Task: estimate the hybrid DFT (HSE06) result for a neutral missing Sn atom (4-fold site) in Rh<sub>4</sub>SbSn<sub>3</sub>Sr<sub>2</sub> in P-4m2 (30-atom cell, from the pure elements) (remark: doubtful: it includes the strain energy of another functional's geometry).
Answer: formation energy E<sub>f</sub> 1.99 eV

Q: What does DFT (PBEsol) give for a neutral Zr-on-Hf antisite in C<sub>5</sub>HfZr<sub>4</sub> in I4/mmm (50-atom cell, from the pure elements)?
A: The formation energy E<sub>f</sub> is 0.13 eV.

Task: estimate the hybrid DFT (HSE06) result for a neutral Al vacancy (site 3 of 3) in InAl3As4 in P3m1 (32-atom cell).
Answer: calculated widest DOS gap near the Fermi level E<sub>F</sub> 1.398 eV and calculated electronic gap between occupied and empty levels 0.000 eV

Task: estimate the DFT (r2SCAN) result for a neutral missing Sc atom (site 2 of 3) in InN<sub>3</sub>Sc<sub>2</sub> in Pmmm (48-atom cell).
Answer: mean outward relaxation of the nearest neighbours around the defect 0.160 angstrom and maximum host-atom displacement Δr<sub>max</sub> 0.167 angstrom

Task: estimate the r²SCAN+D3(BJ) result for Ag<sub>2</sub>O<sub>14</sub>S<sub>3</sub>SeTa<sub>2</sub> in Pm.
Answer: average volume per atom 13.6 Å³/atom

Task: estimate the hybrid DFT (HSE06) result for CdHgTe<sub>4</sub>Zn<sub>2</sub> in Cm.
Answer: calculated widest DOS gap near the Fermi level E<sub>F</sub> 1.245 eV and calculated electronic gap between occupied and empty levels 1.245 eV

Task: estimate the r²SCAN+rVV10 result for Pt<sub>2</sub>Se<sub>3</sub>Te in C2/m.
Answer: a-axis lattice constant 12.34 angstrom, lattice constant b 3.821 angstrom, cell length c 12.33 angstrom, volumetric mass density 9.537 g/cm^3, average nearest-neighbor distance ⟨d<sub>NN</sub>⟩ 2.545 angstrom and lattice parameter β (conventional cell) 115.2 degrees

Q: What does DFT (PBEsol) give for Pt<sub>2</sub>RhZn in I4/mmm (remark: without LO-TO splitting)?
A: The maximum zone-center phonon frequency (no LO-TO splitting) is 217 1/cm.

Q: What does r²SCAN+rVV10 give for the (0 1 0) surface plane of Hf<sub>2</sub>N<sub>2</sub>O in P2<sub>1</sub>/m (3.4 Å film)?
A: The IP is 5.05 eV.

Measurements on HfO3Pb (Pbam) find a volume of 14.12 Å³/atom (diffraction).
Q: What does hybrid DFT (HSE06) give for HfO<sub>3</sub>Pb in P2<sub>1</sub>/m?
A: The average volume per atom is 15.1 Å³/atom.

Task: estimate the hybrid DFT (HSE06) result for a neutral As vacancy in a sheet of AsP (32-atom cell) (remark: doubtful: a missing or small moment may come from starting with too little spin, or none).
Answer: calculated widest DOS gap near the Fermi level E<sub>F</sub> 1.193 eV and calculated electronic gap between occupied and empty levels 0.000 eV

Task: estimate the DFT (PBEsol) result for Al<sub>4</sub>As<sub>2</sub>GaSb<sub>3</sub> in I-4m2 (remark: without LO-TO splitting).
Answer: maximum zone-center phonon frequency (no LO-TO splitting) 352 1/cm

Task: estimate the DFT (r2SCAN) result for a neutral missing Nb atom (14-fold site) in Co<sub>2</sub>NbSn in Pmma (32-atom cell, from the pure elements) (remark: doubtful).
Answer: formation energy E<sub>f</sub> 0.25 eV

Task: estimate the DFT (PBEsol) result for a substitutional Rh impurity at the Zn site in orthorhombic N<sub>2</sub>SiZn (1 in 8).
Answer: substitution energy E<sub>sub</sub> 3.85 eV

Q: What does DFT (PBEsol) give for a substitutional Cu impurity at the Zn site in CLaZn in C2/m (1 in 8)?
A: The average DOS within approximately ±0.4 eV of the Fermi level is 0.695 states/eV per atom.

Q: What does hybrid DFT (HSE06) give for a substitutional Ag impurity at the Mg site in Au<sub>3</sub>La<sub>3</sub>Mg<sub>2</sub>Sn in Amm2 (1 in 8) (remark: doubtful: it includes the strain energy of another functional's geometry)?
A: The substitution energy E<sub>sub</sub> is 0.45 eV.